{"formula": "NiPt", "sg": "#10", "case": "uniaxial strain ∥ [001]: +2%", "xc": "r²SCAN", "calculated band gap [eV]": 0.00, "lab value": "unstrained Pt0.5Ni0.5 (alloy, disordered fcc, Fm-3m): band gap = 0 eV (a metal, no gap)"}
{"formula": "LuCuAl4Ge2", "sg": "#166", "xc": "WC", "density of states within about 0.2 eV of the Fermi level [states/eV per atom]": 0.159}
{"formula": "BWO", "sg": "#12", "case": "-4.5% axial strain along [010] at fixed cross-section", "xc": "GGA-PBEsol", "energy relative to the unstrained cell [meV/atom]": 33.88, "uniaxial stress, positive in tension [GPa]": -16.53}
{"formula": "VCrGaC", "sg": "P63mc", "xc": "GGA-PBEsol", "formation energy [eV/atom]": -0.40}
{"formula": "KVN2", "sg": "Fd-3m", "xc": "PET-OMat-S+D3(BJ) (machine-learned potential)", "remark": "without LO-TO splitting", "highest zone-center phonon frequency [cm-1]": 1090}
{"formula": "GaAl4N2As3", "sg": "#119", "xc": "r²SCAN", "shear modulus (Hill average) [GPa]": 59.75, "Young's modulus (Hill average) [GPa]": 151.4, "elastic constant C11 [GPa]": 200.4, "elastic constant C12 [GPa]": 56.45, "elastic constant C13 [GPa]": 78.90}
{"formula": "B6P5As", "sg": "#8", "case": "+3.38% [001]/[010] shear strain", "xc": "M08-HX", "calculated band gap [eV]": 3.68}
{"formula": "gamma-CuTi-type TiAg", "xc": "WC", "remark": "doubtful", "mean Fermi velocity [10⁵ m/s]": 2.447}
{"formula": "W3Se3S2Te", "sg": "#8", "xc": "r2SCAN+D3(BJ)", "hole mass (harmonic mean over directions) [m_e]": 0.802, "median energy of the optical transitions [eV]": 4.215}
{"formula": "Hf3Nb3Ru4Ir2", "sg": "#123", "xc": "GGA-PBEsol", "formation energy [eV/atom]": -0.46}
{"formula": "Ta3CrAl2C2", "sg": "#156", "xc": "HISS", "volume [Å³/atom]": 13.3}
{"formula": "HfZr4N5", "sg": "#139", "case": "(001)-plane biaxial strain: -1.2%", "xc": "PET-MAD-S 1.6 (machine-learned potential)", "volume [Å³/atom]": 11.8}
{"formula": "La4PTe2S", "sg": "#10", "xc": "MACE-MPA-0 (machine-learned potential)", "formation energy [eV/atom]": -1.80}
{"formula": "TaNbO", "sg": "#99", "xc": "rVV10", "density of states within about 0.2 eV of the Fermi level [states/eV per atom]": 0.606, "shear modulus (Hill average) [GPa]": 65.49, "Young's modulus (Hill average) [GPa]": 178.6, "elastic constant C11 [GPa]": 300.4, "elastic constant C12 [GPa]": 214.8, "elastic constant C13 [GPa]": 147.1}
{"formula": "MnIr3", "sg": "#139", "case": "ferromagnetic alignment", "xc": "LDA", "remark": "doubtful", "volume [Å³/atom]": 13.1}
{"formula": "B5Al3PSb7", "sg": "Pmm2", "xc": "r²SCAN", "density of states within about 0.4 eV of the Fermi level [states/eV per atom]": 0.059}
{"formula": "TaMnAl2", "sg": "P4/mmm", "xc": "r²SCAN", "remark": "doubtful: it relaxed to a cell whose proportions differ from the given one's by over 8%", "lowest optical phonon at the zone centre (negative if imaginary) [cm⁻¹]": 125.6}
{"formula": "HfIrGa5", "sg": "P4/mmm", "xc": "PET-MAD-S 1.6 (machine-learned potential)", "lowest optical phonon at the zone centre (negative if imaginary) [cm⁻¹]": 74.31}
{"formula": "Pt3PdGe4", "sg": "#6", "xc": "r²SCAN", "bulk modulus [GPa]": 153}
{"formula": "CdTeMoO6", "sg": "#113", "case": "uniaxial strain ∥ [110]: +2%", "xc": "r2SCAN+rVV10", "volume [Å³/atom]": 13.9, "lab value": "unstrained CdTeMoO6 (P-421m): volume = 14.07 Å³/atom (293 K, diffraction)"}
{"formula": "NbFe6Ge4Si2", "sg": "P6/mmm", "xc": "HSE12s", "calculated band gap [eV]": 0.00}
{"formula": "AgCdPS4", "sg": "#82", "xc": "RS-DDH", "calculated band gap [eV]": 3.28}
{"formula": "La2Pd2Tl", "sg": "#127", "case": "at 3 GPa", "xc": "MACE-MPA-0 (machine-learned potential)", "volume [Å³/atom]": 24.4}
{"formula": "Co9Cu5", "sg": "#38", "xc": "SevenNet-0 (machine-learned potential)", "lowest optical phonon at the zone centre (negative if imaginary) [cm⁻¹]": 80.56}
{"formula": "β-TaNO", "sg": "#14", "case": "at 10 GPa", "xc": "r2SCAN+SOC", "mean electron effective mass [m_e]": 0.81}
{"formula": "Mg3Ni2PdGa3", "sg": "P-6", "case": "+2% uniaxial strain along [11-20]", "xc": "GGA-PBEsol", "remark": "doubtful", "energy relative to the unstrained cell [meV/atom]": 2.061}
{"formula": "VCu8", "sg": "I4/mmm", "xc": "HSE", "remark": "not the ground state", "density of states within about 0.2 eV of the Fermi level [states/eV per atom]": 0.284, "spin polarisation near the Fermi level [%]": 2.07, "largest spin moment on one atom [μB]": 2.379}
{"formula": "orthorhombic tungstic oxide", "sg": "#60", "xc": "GGA-PBEsol", "volume [Å³/atom]": 13.7, "lab value": "WO3 (P21/c): volume = 13.22 Å³/atom (diffraction)"}
{"formula": "Al2PAs", "sg": "#160", "xc": "LDA", "volume [Å³/atom]": 21.2}
{"formula": "CoPt6Ni", "sg": "#123", "xc": "GGA-PBEsol", "volume [Å³/atom]": 14.0}
{"formula": "In4Al3P5As2", "sg": "#160", "case": "at 4 GPa", "xc": "HSE", "volume [Å³/atom]": 22.9}
{"formula": "Zr3PO", "sg": "#146", "case": "ordered, space group R3, 62% unlike pairs", "xc": "r²SCAN", "density [g/cm³]": 6.101, "mean distance to the nearest neighbour [Å]": 2.343, "lattice constant a [Å]": 5.965, "lattice constant c [Å]": 33.98}